Simulation summary

GGA-PBEsol predicts that Fe_Al (next to 6 Al and 6 Ti) in HfGa2-type TiAl₂ (1 out of 16) has an electronic density of states near the Fermi level (within about 0.4 eV) of 0.515 states/eV per atom. GGA-PBEsol gives Ga_Si in beta-NaFeO2-type MgSiN₂ (1 out of 8) an energy of substitution of 4.25 eV. r²SCAN+SOC gives As1 Sb1 Sn1 Zn1 (112̄0) (R3m) (slab thickness = 6.4 Å) (remark: doubtful) an electronic density of states near the Fermi level (within about 0.2 eV) of 0.196 states/eV per atom. SCAN predicts that the (010) surface of NaLiSb2Se4 (Cm) (8.6 Å film) (remark: doubtful: it includes the strain energy of another functional's geometry) has a surface energy per unit area of 0.24 J/m^2. GGA-PBEsol predicts that Hf4Ti3IrSi8 (Pm) has a mean atomic volume of 15.4 Å3/atom. r²SCAN+D3(BJ) predicts that a two-dimensional crystal of hafnium tin sulfide (HfSnS₄) (P2/m) (number of layers: 2) has a cleavage energy of 0.31 J/m^2. r²SCAN predicts that a neutral Si-on-C antisite in CSi7 (Amm2) (32-atom cell) has an electronic density of states near the Fermi level (within about 0.4 eV) of 0.056 states/eV per atom. PET-OMAD-S (machine-learned potential) predicts that Ge1 Ru2 Si1 (P2₁) has a compression modulus of 184 GPa. SevenNet-l3i5 (machine-learned potential) gives chalcopyrite CuInSe₂ (110) (I4̄2d) (slab thickness = 6.2 Å) a surface energy per unit area of 0.29 J/m^2. r²SCAN+rVV10 gives C1b MnPtSb (110) (slab thickness = 11.0 Å) an electronic density of states near the Fermi level (within about 0.2 eV) of 0.418 states/eV per atom, a degree of spin polarisation around E_F of 18.34 % and a maximum local spin moment of 4.227 μ_B. PET-MAD-S 1.6 (machine-learned potential) predicts that C3 Ge1 Sn1 Zr3 (R3m) has a ΔE_f of 0.07 eV/atom. GGA-PBE gives In5P3As2 (R3m) a calculated E_gap of 0.00 eV. As measured, In5P3As2 (alloy, F-43m) has a band gap of 0.93 eV (film, 4 K, photoluminescence). PW91 predicts that neutral Vac_Y in yttrium scandium nitride (Y₂Sc₃N₅) (R3̄m) (30 atoms/cell) (remark: doubtful: the moment doesn't fit the electron count, so bands are partly filled on this k-mesh) has a total spin moment m_s of the cell of 1.585 μ_B and a maximum local spin moment of 0.199 μ_B. GGA-PBE predicts that C substituting for B in AlB2-type VB2 (P6/mmm) (1 in 16) has an electronic density of states near the Fermi level (within about 0.4 eV) of 0.452 states/eV per atom. GGA-PBEsol gives a (112̄0)-oriented surface of indium gallium aluminum arsenide (InGa₂Al₂As₅) (R3m) (slab thickness = 4.1 Å) an ionization energy of 5.40 eV. LDA gives a (110)-oriented surface of TiMnGa₂ intermetallic (Pmmm) (slab thickness = 8.8 Å) (remark: doubtful: it includes the strain energy of another functional's geometry) a surface energy per unit area of 1.71 J/m^2. LDA predicts that strontium niobium oxide (SrNbO₃) (C2/m) has an electronic density of states near the Fermi level (within about 0.4 eV) of 0.243 states/eV per atom. GGA-PBE predicts that a two-dimensional crystal of lead zinc oxide (PbZnO₂) (P4mm) (1-layer slab) (remark: doubtful) has an ionization energy of 4.09 eV. PET-OMAD-S (machine-learned potential) predicts that a two-dimensional crystal of zirconium telluride (ZrTe₂) (P3̄m1) (1-layer slab) (remark: doubtful: it includes the strain energy of another functional's geometry) has a ΔE_f of -0.86 eV/atom. PET-OMat-S (machine-learned potential) gives HfTi2 (C2/m) a ΔE_f of 0.04 eV/atom. HSE06 gives Mg2 N4 Si1 Sn1 (100) (I4̄) (slab thickness = 9.4 Å) an ionization energy of 5.65 eV. GGA-PBEsol predicts that W (111) (slab thickness = 4.6 Å) has a surface energy per unit area of 3.87 J/m^2. In experiments on W (bcc, Im-3m), the mean surface energy is 2.8 J/m². PBEsol+D3(BJ) gives neutral As_P (site 1 of 4) in Al1 As1 Ga4 P4 (Cm) (pure-element reservoirs, 30-atom supercell) (remark: doubtful: it includes the strain energy of another functional's geometry) an E_form of 0.19 eV. vdW-DF gives a sheet of BiNbC2 (R3m) (2 layers) a calculated E_gap of 0.00 eV. GGA-PBEsol predicts that sodium zinc arsenide (NaZnAs) (P4/nmm) has a compression modulus of 42 GPa. vdW-DF-cx gives neutral Laᵢ in lanthanum iridium silicide (LaIrSi₃) (I4mm) (pure-element reservoirs, 25-atom supercell) (remark: doubtful: it includes the strain energy of another functional's geometry) an E_form of 6.44 eV. PBE+D3(BJ) predicts that a sheet of BiSbSeTe2 (C2/m) (2 layers) has a CBM effective mass of 0.08 m_e. Stillinger-Weber (force field) predicts that Cd6 S3 Se2 Te1 (P31m) has an arithmetic mean of the Voigt and Reuss shear moduli of 33.02 GPa, an isotropic Young's modulus in the Voigt–Reuss–Hill (VRH) scheme of 82.58 GPa, a highest zone-center phonon frequency of the computed cell of 357.7 cm-1, an excess enthalpy over a mechanical mixture of P3m1 Cd₂SSe and P3m1 Cd₂STe of -0.013 meV/atom, a Hill-averaged Poisson ratio of 0.250 and a longitudinal wave speed c_L in a polycrystal of 4.294 km/s. r²SCAN+rVV10 predicts that rutile-type IrO₂ has an electronic density of states near the Fermi level (within about 0.2 eV) of 0.472 states/eV per atom. HSE06@PBE predicts that O3 Si1 Zn1 (100) (C2/m) (slab thickness = 11.8 Å) has a calculated smallest direct gap of 3.078 eV. r²SCAN+D3(BJ) predicts that a neutral Ti interstitial in ZrTiSe4 (P2/m) (24-atom cell, from the pure elements) (remark: doubtful: it includes the strain energy of another functional's geometry) has an E_form of -1.82 eV. GGA-PBEsol predicts that P_S in Pb1 S1 Se1 Sn1 (Pmm2) (with 25% phosphorus) has a cell length a of 4.139 Å, a cell length b of 5.881 Å, a unit-cell parameter c of 4.279 Å, an average bond length at the dopant site (6 nearest neighbors) of 2.909 Å and a volume change per atom of -1.880 %.